Computed values

ordered Ga0.5Al0.5P0.5As0.5 (R3m, no. 160), uniaxially strained by -3% along [0001], zero transverse strain by PET-MAD-S 1.6+D3(BJ) (machine-learned potential) -> lowest optical phonon at the zone centre (negative if imaginary) 68.39 cm⁻¹
KCuS (P63/mmc, no. 194) by MACE-MPA-0 (machine-learned potential) -> lowest optical phonon at the zone centre (negative if imaginary) 55.91 cm⁻¹
ZrTi2VGe2 (P4mm, no. 99) by PET-OMat-S (machine-learned potential) -> lowest optical phonon at the zone centre (negative if imaginary) 106.9 cm⁻¹
Hf2Ge (I4/mcm, no. 140) by TM -> energy of formation -0.8 eV per atom
SnGe3Te4 (Pm-3m) by MACE-MPA-0 (machine-learned potential) (remark: doubtful: the cell and its end members may not have kept one structure) -> energy of mixing from SnTe and GeTe in the Fm-3m structure 19.60 meV/atom
ordered Ba0.5Ca0.5AgZn (P-3m1, no. 164) by optB88-vdW -> lowest optical phonon at the zone centre (negative if imaginary) 64.90 cm⁻¹
cuprous oxide (Pn-3m, no. 224), applied [110]–[001] shear of +4.5% by DFT (r2SCAN) (remark: without LO-TO splitting) -> top optical phonon 652 cm⁻¹ [experimental value: unstrained Cu2O (cuprite, Pn-3m): highest zone-centre phonon = 605 cm⁻¹ (single crystal, infrared reflectance with Kramers-Kronig transformation)]
Mg2Y3Lu (P4/mmm, no. 123) by hybrid DFT (HSE06) -> energy of formation -0.1 eV per atom
discandium carbide (P63mc, no. 186) by LDA (VWN) -> density of states within about 0.2 eV of the Fermi level 0.904 states/eV per atom
hexagonal yttrium oxide (P-3m1, no. 164) by DFT (LDA) (remark: without LO-TO splitting) -> top optical phonon 526 cm⁻¹ [experimental value: Y2O3 (Ia-3): highest zone-centre phonon = 592 cm⁻¹ (powder, Raman)]
Ba2PdCuSb2 (P-6m2, no. 187) by PET-OMAD-S (machine-learned potential) -> elastic constant C44 23.28 GPa, Poisson's ratio (Hill average) 0.307, longitudinal speed of sound in a polycrystal 3.466 km/s, transverse speed of sound in a polycrystal 1.830 km/s, elastic Debye temperature 198.8 K
ordered Mg0.25Cd0.75Se0.25S0.75 (R3m, no. 160) by MACE-MPA-0 (machine-learned potential) -> energy of formation -0.8 eV per atom
Fr2CuAgO4 (Amm2, no. 38) by DFT (r2SCAN) -> volume 24 Å³ per atom
Ra3Sr3S5O (Cm, no. 8) by DFT (PBEsol) -> energy of formation -2.1 eV per atom
Li2BeSiTe4 (I-4) by PET-OMat-S (machine-learned potential) -> energy of formation -0.5 eV per atom
ordered Ba2In0.5Ga2.5Si (Imm2, no. 44) by PET-OMat-S (machine-learned potential) -> highest zone-centre vibration of the computed cell 257.3 cm⁻¹
CuNi2AuN (P4/mmm, no. 123) by r²SCAN+rVV10 -> volume 11 Å³ per atom
K3AuC4N4 (R3c, no. 161) by DFT (PBEsol) -> static permittivity 6
lutetium niobate (F-43m, no. 216) by SevenNet-0 (machine-learned potential) (remark: without LO-TO splitting) -> top optical phonon 957 cm⁻¹
TmBi2O4Br (P4/mmm, no. 123), (001) in-plane biaxial strain of +0.75% by v2-sregTM -> density of states within about 0.2 eV of the Fermi level 0.646 states/eV per atom, spin polarisation near the Fermi level -100 %, largest spin moment on one atom 1.913 μB
Mg2CdSc6In3 (C2/m) by HISS -> volume 22 Å³ per atom
GaAl2BP4 (R3m), -1.2% biaxial strain in the (0001) plane by DFT (r2SCAN) -> strain normal to the (0001) plane 0.532 %
cobalt phosphosulfide (Pmn21, no. 31), -1% uniaxial deformation along [100] by hybrid DFT (HSE06) -> longest distance from P to its first shell of neighbours 2.222 Å, mean transverse strain 0.217 %
LaYS2 (P4/mmm, no. 123) by HISS -> density of states within about 0.2 eV of the Fermi level 0.424 states/eV per atom, mean Fermi velocity 8.665 10⁵ m/s, shear modulus (Hill average) 47.07 GPa, Young's modulus (Hill average) 121.3 GPa, elastic constant C11 155.5 GPa, elastic constant C12 102.8 GPa
KLi2SeCl (I4mm, no. 107) by SCAN+rVV10 -> mean electron mass 0.44 electron masses
MgHf2B6 (P6/mmm, no. 191) by r²SCAN+SOC -> energy of formation -0.7 eV per atom
PdPtSn2S8 (P-1, no. 2), (100) in-plane biaxial strain of +1.2% by PET-MAD-S 1.6+D3(BJ) (machine-learned potential) (remark: without LO-TO splitting) -> top optical phonon 337 cm⁻¹
NaCu3TiS4 (P-43m, no. 215) by DD-r²SCANH -> theoretical band gap 3.0 eV
Pb2HfO4 (P42/mbc) by N12 -> hole mass (harmonic mean over directions) 1.034 m_e
beta-yttrium disilicate by MACE-MPA-0 (machine-learned potential) -> volume 13 Å³ per atom [experimental value: volume = 12.91 Å³/atom (100 K, diffraction)]
Cu3SbS4 (P-43m, no. 215), uniaxially strained by +2.4% along [111], zero transverse strain by PET-OMat-S (machine-learned potential) (remark: without LO-TO splitting) -> top optical phonon 279 cm⁻¹ [experimental value: Cu3SbS4 (I-42m): highest zone-centre phonon = 344 cm⁻¹ (film, Raman)]
FeAsS4 (C2/m, no. 12) by r²SCAN+rVV10 (remark: not the ground state) -> net moment 0.2 μB per atom